Computed values

| compound | symmetry | system | theory | remark | result | measured |
|---|---|---|---|---|---|---|
| AlCuAgPt | Pmmm, orthorhombic | (001) biaxial strain, ε = -1% | EAM (force field) | doubtful: it relaxed to a cell whose proportions differ from the given one's by over 8% | E$_{strained}$ − E$_{unstrained}$ 1.402 meV/atom; ⟨σ$_{∥}$⟩ (tension positive) -1.556 GPa | - |
| GaNb$_{3}$ | Pm$\bar{3}$m, cubic | in the Nb$_{3}$Si lattice | LDA | doubtful: the k-mesh, or the interpolation on it, may be too coarse | density of electronic states g(E) within roughly 0.2 eV on either side of the Fermi level 1.072 states/eV per atom; ⟨v$_{F}$⟩ 3.535 10⁵ m/s | - |
| SnCdO$_{2}$ | P4mm, tetragonal | under 0.5 GPa | r2SCAN+D3(BJ) | - | unit-cell parameter a 3.879 angstrom; cell length c 4.374 angstrom; density 6.639 g/cm3; mean nearest-neighbor separation 2.182 angstrom; smallest first-neighbour distance of tin 2.165 angstrom; distance from Sn to its farthest first-shell neighbor 2.165 angstrom | - |
| ThCr2Si2-type Pd$_{2}$BaAs$_{2}$ | I4/mmm, tetragonal | +3.6% (001) biaxial strain, out-of-plane dimension fixed | PBEsol | doubtful | distance from As to its farthest first-shell neighbor 2.855 angstrom | - |
| ordered Mg$_{0.5}$Hg$_{0.5}$Se | P3m1, trigonal | -2.25% [1$\bar{1}$00] uniaxial strain | r2SCAN | - | calculated minimum direct band gap 0.618 eV | - |
| ReMoS$_{2}$Te$_{2}$ | - | 2D sheet, -2.4% uniaxial strain along the shortest lattice vector | PBEsol | - | unit-cell parameter a 3.163 angstrom; lattice constant b 5.764 angstrom; mean nearest-neighbor separation 2.482 angstrom; vertical distance between the top and bottom atoms 3.656 angstrom; smallest first-neighbour distance of molybdenum 2.384 angstrom; distance from Mo to its farthest first-shell neighbor 2.482 angstrom | - |
| ordered W$_{0.5}$Mo$_{0.5}$O$_{3}$ | Imma, orthorhombic | - | PBEsol | - | formation energy per atom -2.10 eV/atom | - |
| Ti$_{2}$LaKO$_{6}$ | Amm2, orthorhombic | -2% [100] uniaxial strain | PBEsol | - | cell volume per atom 11.7 A^3/atom | - |
| GePb$_{3}$ | P$\bar{4}$m2, tetragonal | under 1 GPa | PBE | doubtful | cell length c 6.777 angstrom | - |
| Nb$_{2}$TaN$_{3}$ | P$\bar{6}$m2, hexagonal | - | LDA | - | formation energy per atom -1.58 eV/atom | - |
| Sr2InTaO6 | C2/m | +3% biaxial strain in the (100) plane, other dimensions held | PBE | - | calculated energy gap 3.35 eV | unstrained Sr2InTaO6 (P21/c): band gap = 3.84 eV (powder, diffuse reflectance) |
| α-LiAlO2 | R-3m | - | PBEsol | - | calculated minimum direct band gap 6.499 eV | - |
| ordered PtSi$_{0.75}$Ge$_{0.25}$ | Pm, monoclinic | (001) biaxial strain, ε = +3% | PET-OMAD-S (machine-learned potential) | - | E$_{strained}$ − E$_{unstrained}$ 20.00 meV/atom; ⟨σ$_{∥}$⟩ (tension positive) 6.550 GPa | - |
| YCd$_{2}$CP | P4mm, tetragonal | - | r2SCAN | doubtful | cell length c 5.786 angstrom; mean bond length between the Cd site and its 2 nearest neighbours 2.215 angstrom | - |
| LT-PtTiGe | - | (111) biaxial strain, ε = -1% | HSE06 | - | calculated minimum direct band gap 2.572 eV | - |
| TaVS5 | I4mm | at 0.5 GPa | PBE | - | unit-cell parameter a 6.322 angstrom; cell length c 11.10 angstrom; density 2.935 g/cm3; mean nearest-neighbor separation 2.233 angstrom; smallest first-neighbour distance of vanadium 2.183 angstrom; distance from V to its farthest first-shell neighbor 2.252 angstrom | - |